Computed values

Formula	Space group	Case	Method	Remark	Result	observed
MgZn4O5	R3m, rhombohedral	+3% biaxial strain parallel to (0001)	DFT (LDA)	-	calculated band gap 0.72 eV	Zn0.8Mg0.2O (alloy, wurtzite, P63mc): optical gap = 3.75 eV (film, 300 K, nominal composition, Mg fraction 0.1725 by EDX, Tauc plot of absorption)
Ga4AsN3	P-43m, cubic	-	DFT-PBE	-	lattice constant a 4.860 Å; density 5.725 g/cm³; mean distance to the nearest neighbour 2.079 Å	-
Sn2SSe2Te	P3m1	-	DFT (LDA)	-	density of states within about 0.2 eV of the Fermi level 0.470 states/eV per atom	-
InGa3Al2P6	P3m1, trigonal	-	DFT-PBEsol	without LO-TO splitting	highest zone-center phonon 453 cm-1	-
MgZrO3 (magnesium zirconium trioxide)	Cm, monoclinic	-	DFT-r2SCAN	-	volume 12.1 Å³/atom	-
InBi	P4/nmm	+1.2% uniaxial strain along [001]	DFT-PBE	-	mean transverse strain -0.336 %	-
TiHf2ZrSi4	Pmmm, orthorhombic	-	DFT-PBEsol	-	density 7.687 g/cm³; mean distance to the nearest neighbour 2.690 Å; lattice constant a 3.805 Å; lattice constant b 4.506 Å; lattice constant c 7.666 Å; mean distance from the Zr site to its 12 nearest neighbours 2.856 Å	-
FeCoPtNi	Pmmm	-	DFT-PBE	-	longest distance from Co to its first shell of neighbours 2.621 Å	-
Mn5Si3	P63/mcm, hexagonal	-3% biaxial strain parallel to (0001)	DFT-PBE	-	volume 10.9 Å³/atom	unstrained Mn5Si3 (P63/mcm): volume = 12.38 Å³/atom (diffraction)
RuNiSi2	P21, monoclinic	ε_[001] = -1.6%, uniaxial	DFT-PBEsol	-	volume 11.9 Å³/atom	-
SnZnSeTe	P3m1	-	PET-MAD-S 1.6 (machine-learned potential)	-	volume 33.1 Å³/atom	-
ScGa3N4	Pm-3m, cubic	-	DFT-PBEsol	-	lowest optical phonon at the zone centre (negative if imaginary) 135.6 cm⁻¹	-
La2ScAlO6	P4/mmm, tetragonal	-	SevenNet-l3i5+D3(BJ) (machine-learned potential)	-	formation energy -3.41 eV/atom	-
Sb2O3	Fd-3m	+1% biaxial strain in the (001) plane, other dimensions held	rev-vdW-DF2	-	electron effective mass 0.58 m_e	-
Sc3YAl2N6	C2/m, monoclinic	-	DFT-HSE06	-	calculated smallest direct gap 1.514 eV	-
Ti2RuNiSi2	R-3m, rhombohedral	-	DFT (LDA)	-	density 5.834 g/cm³; mean distance to the nearest neighbour 2.405 Å; lattice constant a 3.823 Å; lattice constant c 21.03 Å; mean distance from the Ti site to its 7 nearest neighbours 2.567 Å	-
Si8C7Ge	Pm, monoclinic	-	vdW-DF-cx	-	density of states within about 0.4 eV of the Fermi level 0.071 states/eV per atom	-
MoSTe	R3m, rhombohedral	-1.2% biaxial strain parallel to (0001)	HSEsol	-	calculated smallest direct gap 1.702 eV	-
Sb2Te3 (diantimony tritelluride)	-	two-dimensional (2D) nanosheet, in-plane ε_xx = ε_yy = -3%	DFT-PBEsol	-	energy relative to the unstrained cell 14.84 meV/atom; mean in-plane stress, positive in tension -2.675 N/m	-
CdZnSc4O8	F-43m, cubic	-	DFT-PBEsol	-	volume 12.4 Å³/atom	-
2H-gallium(III) antimonide	-	-	PBE+D3	-	volume 29.8 Å³/atom	-
PbSi5C6	P3m1, trigonal	-	SevenNet-l3i5+D3(BJ) (machine-learned potential)	-	formation energy 0.11 eV/atom	-
Sc2Hf3C4N	R3m, rhombohedral	-	MACE-MPA-0 (machine-learned potential)	without LO-TO splitting	highest zone-center phonon 642 cm-1	-
InGa3Sb4	Amm2	-	DFT-PBE	-	shear modulus (Hill average) 24.70 GPa; Young's modulus (Hill average) 61.95 GPa; Poisson's ratio (Hill average) 0.254; Vickers hardness (empirical estimate) 3.730 GPa; longitudinal speed of sound in a polycrystal 3.752 km/s; transverse speed of sound in a polycrystal 2.154 km/s	-
La4C2N5	C2/m	on the lattice of La4B2N5	DFT-PBEsol	-	mean distance to the nearest neighbour 1.932 Å; mean distance from the C site to its 2 nearest neighbours 1.422 Å	-
VTiCN	R3m, rhombohedral	ε_[0001] = +2.4%, uniaxial	DFT-r2SCAN	-	calculated band gap 0.00 eV	-
Ag2InGaTe4	Fmm2, orthorhombic	ε_[010] = +2.4%, uniaxial	PET-OMAD-S (machine-learned potential)	-	volume 31.8 Å³/atom	-
WMoS4	-	two-dimensional (2D) nanosheet, in-plane ε_xx = ε_yy = +1.5%	DFT-PBEsol	-	calculated smallest direct gap 1.656 eV	-
W2MoGe3Si3	Cm, monoclinic	-	SevenNet-0 (machine-learned potential)	-	shear modulus (Hill average) 53.78 GPa; Young's modulus (Hill average) 146.8 GPa	-
TiMoS4	P2/m, monoclinic	in the unit cell of WMoS4	PBE+D3(BJ)	-	mean distance to the nearest neighbour 2.387 Å; mean distance from the Ti site to its 6 nearest neighbours 2.384 Å	-
MoTi2N3	P-3m1	-	PET-MAD-S 1.6 (machine-learned potential)	-	volume 9.6 Å³/atom	-
GeSi5N8	I-4	-	PET-MAD-S 1.6 (machine-learned potential)	without LO-TO splitting	highest zone-center phonon 949 cm-1	-